Computed values

Q: What does r²SCANh give for Ca2MgMoO6 in P21/c?
A: The theoretical VBM–CBM gap is 3.78 eV.

Q: What does r²SCAN give for EuIrZn2 in Cmcm?
A: The ρ is 10.11 g/cm3, the energy relative to competing phases is 30 meV atom⁻¹, the cohesive energy is 3.49 eV per atom and the electronic density of states at the Fermi level N(EF) is 0.68 per eV per atom.

Task: estimate the r²SCAN result for NaLiGeO3 in Cm.
Answer: total magnetic moment per atom 0.00 μB per atom

Task: estimate the r²SCAN result for black orthorhombic caesium lead triiodide.
Answer: E_form -1.21 eV per atom
In the lab, it shows a formation enthalpy of -538.9 kJ/mol (solution calorimetry in DMSO).

Task: estimate the HSE result for LiAlO2 (lithium aluminium oxide) in I-42d.
Answer: total magnetic moment per atom 0.00 μB per atom

Q: What does r²SCAN give for Cs2CdMnF6 in Fm-3m?
A: The B0 is 68 GPa.

Task: estimate the r²SCAN result for Sc5Cl4F11 in P4/mmm.
Answer: total magnetic moment per atom 0.00 μB per atom

Task: estimate the r²SCAN+U result for CoAlBO4 in I-4.
Answer: E_form -2.53 eV per atom

Q: What does r²SCAN+rVV10 give for SnO in Cmce?
A: The volume per atom is 17.7 Å³ per atom.
Measurements on SnO (P4/nmm) find a volume of 18.13 Å³/atom (296 K, diffraction).

Task: estimate the HSE result for LuHfNbO6 in P-1.
Answer: theoretical smallest direct band-gap energy Eg,dir 4.97 eV

Q: What does GGA-PBEsol give for CoRhZn2 in Fm-3m?
A: The theoretical VBM–CBM gap is 0.00 eV.

Q: What does GGA-PBE give for AuIn2 in P21/c?
A: The E_form is -0.16 eV per atom.
When AuIn2 (Fm-3m) is measured, the formation enthalpy is -18 kcal/mol (298.15 K).

Task: estimate the r²SCAN+rVV10 result for PdCl2 (palladous chloride) in P-3.
Answer: total magnetic moment per atom 0.00 μB per atom

Task: estimate the r²SCAN result for LiBe2BO4 in Pmn21.
Answer: volume per atom 7.0 Å³ per atom

Q: What does r²SCAN give for Cs2AgAlC6 in Amm2?
A: The E_form is 0.32 eV per atom.

Q: What does GGA-PBE give for Li5B6C6 in P-31m?
A: The E_form is -0.29 eV per atom.

Q: What does r²SCAN give for K4CuNiS4 in P-1?
A: The total magnetic moment per atom is 0.00 μB per atom.

Q: What does r²SCAN give for Ti2MnRh5B2 in P4/mbm (remark: the magnetic order is undecided)?
A: The total magnetic moment per atom is 0.44 μB per atom.

Q: What does r²SCAN+rVV10 give for TmAgTe2 in Pmc21?
A: The ρ is 6.79 g/cm3 and the energy relative to competing phases is 171 meV atom⁻¹.
In the lab, TmAgTe2 (trigonal, CuScS2 type, P3m1) shows a density of 7.93 g/cm³ (X-ray).

Q: What does r²SCAN+U give for MnCrF6 in P2/m?
A: The ρ is 3.43 g/cm3 and the energy relative to competing phases is 46 meV atom⁻¹.

Task: estimate the r²SCAN result for SrAu3Zn2 in P6/mmm.
Answer: E_form -0.50 eV per atom

Task: estimate the r²SCAN result for K2CaCuF6 in P4/mmm (remark: the magnetic order is undecided).
Answer: largest site-resolved magnetic moment 0.80 μ_B, saturation magnetization 0.00 T and lowest energy among non-FM spin configurations, referenced to FM -1 meV per magnetic atom

Q: What does r²SCAN give for YPt3B in P4mm?
A: The total magnetic moment per atom is 0.00 μB per atom.

Q: What does r²SCAN give for LiW2BO8 in P2?
A: The total magnetic moment per atom is 0.00 μB per atom.

Q: What does r²SCAN give for CeNF in P4/nmm?
A: The volume per atom is 14.6 Å³ per atom.

Q: What does GGA-PBE give for Y3AuI3 in P21/m?
A: The E_form is -1.05 eV per atom.

Q: What does PBE force theorem give for Mn2GeSiTe6 in R3 (transition: Curie)?
A: The Curie–Weiss temperature from the magnetic force theorem is 120 K and the magnon bandwidth W (force theorem) is 26 meV.

Q: What does r²SCAN give for Na2CuHgF7 in Imma?
A: The E_form is -2.18 eV per atom.

Task: estimate the r²SCAN+rVV10 result for GdBrF in R3m.
Answer: largest site-resolved magnetic moment 7.13 μ_B, saturation magnetization 1.41 T and lowest energy among non-FM spin configurations, referenced to FM 0.0 meV per magnetic atom

Q: What does r²SCAN give for LaIrAs2 in Pnma?
A: The E_form is -0.98 eV per atom.

Task: estimate the r²SCAN's bands with HSE06's correction to the gap (with spin-orbit coupling) result for SrCaSi in Pnma (temperature: 300, doping: 20).
Answer: theoretical signed energy gap Eg including SOC (negative for overlapping bands) 0.85 eV

Q: What does r²SCAN give for IrO2F2 in I41md?
A: The theoretical VBM–CBM gap is 0.91 eV.